ordered In$_{0.5}$Sc$_{0.5}$N (space group No. 156) by MACE-MPA-0 (machine-learned potential) -> G$_{VRH}$ 46.02 GPa, Young's modulus (Voigt–Reuss–Hill average) 122.2 GPa, elastic constant C$_{11}$ 192.9 GPa, elastic constant C$_{12}$ 100.9 GPa, elastic constant C$_{13}$ 89.67 GPa, elastic constant C$_{33}$ 137.9 GPa
InGaAlAs$_{3}$ (space group No. 156) by DFT (PBEsol) -> G$_{VRH}$ 32.86 GPa, Young's modulus (Voigt–Reuss–Hill average) 84.12 GPa, elastic constant C$_{11}$ 110.7 GPa, elastic constant C$_{12}$ 45.28 GPa, elastic constant C$_{13}$ 31.99 GPa, elastic constant C$_{33}$ 133.5 GPa
AuIn (space group P4/mmm), started as P4/mmm by PET-OMat-S (machine-learned potential) -> G$_{VRH}$ 3.78 GPa, Young's modulus (Voigt–Reuss–Hill average) 11.13 GPa, elastic constant C$_{11}$ 71.98 GPa, elastic constant C$_{12}$ 56.30 GPa, elastic constant C$_{13}$ 56.82 GPa, elastic constant C$_{33}$ 111.1 GPa
Ga$_{2}$AlAs$_{3}$ (space group No. 156) by SevenNet-l3i5 (machine-learned potential) -> G$_{VRH}$ 29.58 GPa, Young's modulus (Voigt–Reuss–Hill average) 76.47 GPa, elastic constant C$_{11}$ 105.4 GPa, elastic constant C$_{12}$ 41.81 GPa, elastic constant C$_{13}$ 36.31 GPa, elastic constant C$_{33}$ 112.8 GPa
SnSi$_{3}$C$_{2}$Ge$_{2}$ (space group No. 6) by SevenNet-0 (machine-learned potential) -> G$_{VRH}$ 36.99 GPa, Young's modulus (Voigt–Reuss–Hill average) 98.47 GPa, Voigt-Reuss-Hill Poisson ratio ν$_{VRH}$ 0.331, H$_{V}$ (empirical estimate) 5.585 GPa, longitudinal wave velocity of the polycrystalline aggregate 5.606 km/s, shear sound speed (polycrystalline) 2.817 km/s
In$_{2}$AlAs$_{3}$ (space group No. 156) by DFT (r2SCAN) -> G$_{VRH}$ 33.16 GPa, Young's modulus (Voigt–Reuss–Hill average) 84.65 GPa, elastic constant C$_{11}$ 113.2 GPa, elastic constant C$_{12}$ 40.56 GPa, elastic constant C$_{13}$ 34.02 GPa
Pt$_{3}$PdGeSi$_{3}$ (space group No. 6) by PET-OMAD-S (machine-learned potential) -> G$_{VRH}$ 61.23 GPa, Young's modulus (Voigt–Reuss–Hill average) 164.3 GPa
ordered FeSn$_{0.25}$Si$_{0.75}$ (space group No. 146) by PET-OMat-S (machine-learned potential) -> G$_{VRH}$ 87.35 GPa, Young's modulus (Voigt–Reuss–Hill average) 219.6 GPa, elastic constant C$_{11}$ 273.4 GPa, elastic constant C$_{12}$ 96.48 GPa, elastic constant C$_{13}$ 87.64 GPa, elastic constant C$_{33}$ 267.2 GPa
Ga$_{4}$PAs$_{2}$Sb (space group No. 25) by GFN1-xTB (tight binding) -> G$_{VRH}$ 27.03 GPa, Young's modulus (Voigt–Reuss–Hill average) 70.51 GPa, Voigt-Reuss-Hill Poisson ratio ν$_{VRH}$ 0.304, H$_{V}$ (empirical estimate) 4.082 GPa, longitudinal wave velocity of the polycrystalline aggregate 4.442 km/s, shear sound speed (polycrystalline) 2.357 km/s
wurtzite InAs by DFT (PBEsol) (remark: doubtful) -> G$_{VRH}$ 24.81 GPa, Young's modulus (Voigt–Reuss–Hill average) 64.78 GPa, elastic constant C$_{11}$ 90.73 GPa, elastic constant C$_{12}$ 43.52 GPa, elastic constant C$_{13}$ 30.50 GPa, elastic constant C$_{33}$ 108.7 GPa [expt.: InAs (F-43m): shear modulus 28 GPa, Young's modulus 76 GPa (polycrystal)]
Nb$_{2}$VCN$_{2}$ (space group No. 164) by SevenNet-0 (machine-learned potential) -> G$_{VRH}$ 76.21 GPa, Young's modulus (Voigt–Reuss–Hill average) 210.8 GPa, elastic constant C$_{11}$ 413.9 GPa, elastic constant C$_{12}$ 245.7 GPa, elastic constant C$_{13}$ 257.8 GPa, elastic constant C$_{33}$ 359.7 GPa
Ni$_{3}$Ga (space group No. 221) by MACE-MPA-0 (machine-learned potential) -> G$_{VRH}$ 72.85 GPa, Young's modulus (Voigt–Reuss–Hill average) 190.7 GPa, elastic constant C$_{11}$ 218.9 GPa, elastic constant C$_{12}$ 140.5 GPa, elastic constant C$_{44}$ 110.2 GPa [expt.: C11 191.1 GPa (rectangular parallelepiped resonance), C12 123.2 GPa (rectangular parallelepiped resonance), C44 107.5 GPa (rectangular parallelepiped resonance)]